crystal	space group	system	measured	theory	remark	result
tellurite (TeO2)	-	-0.8% uniaxial strain along [001]	unstrained TeO2 (Pbca): volume 15.36 Å³/atom (diffraction)	r²SCAN+D3(BJ)	-	average volume per atom 15.1 Å^3/atom
HfW2C2	R-3m, rhombohedral	-	-	MACE-MPA-0 (machine-learned potential)	-	elastic stiffness constant C44 147.3 GPa; polycrystalline Poisson's ratio ν (Hill average) 0.307; polycrystalline longitudinal elastic wave velocity vl 5.858 km s⁻¹; transverse sound velocity vt of the polycrystalline aggregate 3.092 km s⁻¹; Debye temperature from elastic constants 444.6 K
Ba6NiAu	P-31c, trigonal	-	-	GGA-PBEsol	-	formation energy -0.18 eV per atom
Au3CuS2	I41/amd, tetragonal	-	-	PET-MAD-S 1.6 (machine-learned potential)	-	average volume per atom 20.2 Å^3/atom
Cu3SiTe4	I-42m, tetragonal	-	-	HSE	-	electronic density of states near the Fermi level (within about 0.2 eV) 0.400 states/eV per atom
Cd3SiS2F6	P-3m1, trigonal	-	-	SevenNet-l3i5+D3(BJ) (machine-learned potential)	-	formation energy -1.98 eV per atom
ordered WSe1.2Te0.8	P-3m1, trigonal	-	-	HSE	-	electronic density of states near the Fermi level (within about 0.4 eV) 0.294 states/eV per atom
RuPd8	I4/mmm	-	-	GGA-PBEsol	doubtful: two programs disagree under PBEsol	net magnetization 0.38 μ_B/atom
Co4AsP3Se4	Cm, monoclinic	on the lattice of Co4AsP3S4	-	HSE	doubtful	computed band gap Eg 0.59 eV
Ni3Pt4Cu	P4/mmm, tetragonal	+2% uniaxial strain along [001]	-	GGA-PBEsol	-	lattice parameter a 2.675 angstrom; c-axis length 14.55 angstrom; ρ 16.26 g/cm^3; average nearest-neighbor distance 2.616 angstrom; shortest bond length from Pt to its first coordination sphere 2.605 angstrom; longest Pt–neighbour distance in the first coordination sphere 2.675 angstrom
ordered Ga0.5Al1.5BN3	P3m1, trigonal	at 10 GPa	-	PBE0	-	computed lowest direct bandgap 6.053 eV
diaboleite (H4Pb2CuO4Cl2)	-	-	-	SevenNet-l3i5 (machine-learned potential)	-	formation energy -1.02 eV per atom
MgCdScN	R3m, rhombohedral	-	-	HISS	-	electronic density of states near the Fermi level (within about 0.4 eV) 0.348 states/eV per atom
Sc5P4Sb	R-3m	-	-	HSE	-	computed band gap Eg 0.00 eV
Sb4TeSe3Cl4	P3m1	-	-	r²SCAN+D4	-	formation energy -0.59 eV per atom
ordered Cd0.25Zn0.5Hg0.25S	I-4, tetragonal	-	-	PET-MAD-S 1.6 (machine-learned potential)	-	elastic stiffness constant C44 32.65 GPa; polycrystalline Poisson's ratio ν (Hill average) 0.348; polycrystalline longitudinal elastic wave velocity vl 4.248 km s⁻¹; transverse sound velocity vt of the polycrystalline aggregate 2.052 km s⁻¹; Debye temperature from elastic constants 243.5 K
Ti3TaCo4Al4	Pmm2, orthorhombic	-	-	r²SCAN	-	formation energy -0.21 eV per atom
Na3Mn2BiO6	C2, monoclinic	-	-	PBEsol+DMFT	-	maximum PM-phase persistent d-shell moment 3.912 μ_B; largest instantaneous d-electron local moment 3.983 μ_B
Ne	Im-3m, cubic	+3% biaxial strain in the (001) plane	unstrained Ne (fcc, Fm-3m): band gap 21.69 eV	revPBE0	-	computed lowest direct bandgap 15.77 eV
Sb	Pm-3m	-	-	rSCAN	-	electronic density of states near the Fermi level (within about 0.2 eV) 0.479 states/eV per atom; Fermi-surface average of vF 16.04 10⁵ m/s
PtPdGe2	Pmn21, orthorhombic	+0.75% biaxial strain in the (001) plane	-	PET-OMat-S (machine-learned potential)	-	strain energy 1.076 meV atom⁻¹; avg. in-plane stress (+ = tension) 1.362 GPa
C4H10N2S4	P21/c, monoclinic	-	-	r²SCAN+D3(BJ)	-	conduction-band effective mass 1.31 m₀
ThZrTiO6	Cm, monoclinic	+0.8% uniaxial strain along [100]	-	MACE-MPA-0 (machine-learned potential)	-	average volume per atom 14.3 Å^3/atom
C6H12Se2	P-1, triclinic	at 0.5 GPa	-	HSE06+D3	-	average volume per atom 10.2 Å^3/atom
Cu2HgSnSSe3	Amm2, orthorhombic	-	-	HSE	-	electronic density of states near the Fermi level (within about 0.4 eV) 0.146 states/eV per atom
MnCo3Ga2	P-3m1	-	-	MACE-MPA-0 (machine-learned potential)	-	average volume per atom 11.9 Å^3/atom
CH4N2O	P21212, orthorhombic	at 0.5 GPa	-	r²SCAN+D3(BJ)	-	directionally averaged hole effective mass (harmonic mean) 3.907 m₀
NbIrCoCu	F-43m, cubic	-	-	GGA-PBEsol	-	electronic density of states near the Fermi level (within about 0.2 eV) 0.356 states/eV per atom; Fermi-surface average of vF 3.181 10⁵ m/s
Fe2Ga2Se5	P-3m1, trigonal	-	-	r²SCAN+rVV10	not the ground state	spin polarisation near the Fermi level -90.53 %; maximum site-projected spin moment 3.563 μ_B
Sc4Po3Te	Pm-3m, cubic	-	-	PET-MAD-S 1.6 (machine-learned potential)	-	average volume per atom 27.1 Å^3/atom
ordered Cd0.2Hg0.6Mg0.2Se	Imm2, orthorhombic	at 3 GPa	-	r²SCAN	-	average volume per atom 27.3 Å^3/atom
Cr2Au3Cu	P4/mmm, tetragonal	-	-	GGA-PBEsol	not the ground state	average volume per atom 15.3 Å^3/atom